compound  symmetry  case  measured  theory  remark  result
ordered Zn0.5Cd0.5Se  P3m1  -  -  r2SCAN meta-GGA  -  lattice constant a 4.155 Å; lattice constant c 13.79 Å
Al5Cu3Ni2  Cm  Ni-site Co (12-fold site), doped with 16.7% cobalt  -  PBE+rVV10L  -  density of states within about 0.4 eV of the Fermi level 0.325 states/eV per atom
ordered SnSe0.75S1.25  Cm  ultrathin sheet, 1 monolayer  -  PBE+D3(BJ)  -  mean distance to the nearest neighbour 2.621 Å; height between the outermost atoms 3.282 Å; lattice constant a 7.449 Å; lattice constant b 12.89 Å
Al2Ga4P3Sb3  Cm  -  -  DFT (PBE)  -  density 4.357 g/cm³; mean distance to the nearest neighbour 2.466 Å; lattice constant a 15.36 Å; lattice constant b 4.134 Å; lattice constant c 9.875 Å; β of the conventional cell 106.0 °
tetragonal BW  -  B-site P, doped with 25% phosphorus  -  r²SCAN+rVV10  -  density of states within about 0.4 eV of the Fermi level 0.413 states/eV per atom
Ga3Al2AsSb4  Imm2  (100) surface, 4.3 Å film  -  DFT (PBEsol)  -  calculated band gap 0.8 eV
AlN5Sc3Y  Cm  -  -  DFT (PBEsol)  -  calculated gap between filled and empty levels 0.155 eV
CdHgSSe(11-20) surface  R3m  film thickness 8.5 Å  -  PBE+D3  -  electron affinity 4.5 eV
4H-Cu(0001) surface  -  film thickness 10.5 Å  Cu (Fm-3m): work function 4.7 eV (photoelectric)  PBE+D3  -  work function 4.8 eV
monoclinic Ag2CO3  -  neutral Ag self-interstitial, 36 atoms per supercell, pure elements as reference  -  r2SCAN meta-GGA  doubtful: it includes the strain energy of another functional's geometry  formation energy 2.7 eV
ordered Si0.5Ge0.5  P21  -  -  GFN1-xTB (tight binding)  -  volume 21 Å³/atom
Co2Cu3  Immm  -  -  PET-OMat-S (machine-learned potential)  -  formation energy 0.2 eV/atom
ordered K0.5Rb0.5Au  Fm-3m  neutral vacancy on the Au sublattice, simulation box of 32 atoms  -  PBE0  doubtful: the step to a band edge, which was taken from another method's bands, may not hold here  calculated widest gap near the Fermi level 0.298 eV; calculated gap between filled and empty levels 0.131 eV
CrP  -  (100)-oriented film, thickness: approx. 8 Å  -  r2SCAN meta-GGA  -  work function 5.0 eV
Cd2MgO4Zn  Amm2  neutral vacancy on the Mg sublattice, 32 atoms per supercell, pure elements as reference  -  DFT-LDA  doubtful: it includes the strain energy of another functional's geometry  formation energy 9.0 eV
GaInN2  R-3m  (10-10) surface, 5.4 Å film  In0.5Ga0.5N (alloy, wurtzite, P63mc): band gap 1.75 eV (film, 295 K, optical absorption)  HSE06 hybrid DFT  -  calculated smallest direct gap 0.288 eV
Ge11Si  P1  Ge-site In (site 3 of 11), 1/22 substitution  -  PET-MAD-S 1.6 (machine-learned potential)  -  substitution energy 0.4 eV
Al2NP  R3m  neutral interstitial Li, +0.75% biaxial strain in the (0001) plane of the ordered structure, 28-atom supercell  -  DFT (PBE)  -  largest shift of a host atom 0.133 Å
ordered Mg0.5Zn0.5O  P3m1  neutral vacancy on the O sublattice (next to 1 Mg and 3 Zn), 32 atoms per supercell, pure elements as reference  -  DFT (PBEsol)  -  formation energy 4.5 eV
FeGa2Se4  P-42m  neutral vacancy on the Se sublattice, 28 atoms per supercell, pure elements as reference  -  DFT (PBE)  -  formation energy 2.6 eV
Cd2HgMgSe4(010) surface  Cm  film thickness 4.3 Å  -  AM05  -  calculated band gap 2.2 eV
CoNiSi2  Pmm2  -  -  DFT (PBEsol)  -  magnetic moment 0.1 μB/atom
NiAs-type CuSn  -  -  -  r2SCAN meta-GGA  -  formation energy 0.0 eV/atom
As3GaIn2  P3m1  neutral interstitial H, 24 atoms per supercell, pure elements as reference  -  LAK  doubtful: it includes the strain energy of another functional's geometry  formation energy 1.6 eV
AlCoCu  F-43m  -  -  DFT (PBE)  doubtful  bulk modulus 110 GPa
AlB3P4  P-43m  -  -  DFT-LDA  -  birefringence (extraordinary less ordinary index) 0.000
BiNaTe2  R3m  Na-site Mg, doped with 25% magnesium  -  DFT (PBE)  -  calculated widest gap near the Fermi level 0.375 eV; calculated gap between filled and empty levels 0.000 eV
BaO6PbRuSn  I-4  -  -  MACE-MPA-0 (machine-learned potential)  -  formation energy -1.7 eV/atom
Sr2MnO4  I4/mmm  (001) surface, 12.5 Å film  -  AM05  not the ground state; doubtful: it includes the strain energy of another functional's geometry  surface energy 0.6 J/m2
Cl8CuMg3  P2/m  ultrathin sheet, 1 monolayer  -  DFT-LDA  doubtful  work function 7.4 eV
ordered Ge0.75Si0.25O2  C2  -  -  r2SCAN meta-GGA  -  lattice constant a 7.050 Å; lattice constant b 7.043 Å; lattice constant c 7.022 Å; β of the conventional cell 90.03 °
ordered Mg0.5Zn0.5Cl2  P-4m2  Cl-site Se (next to 2 Zn), doped with 12.5% selenium  -  r²SCAN+D3(BJ)  -  calculated widest gap near the Fermi level 2.662 eV; calculated gap between filled and empty levels 1.276 eV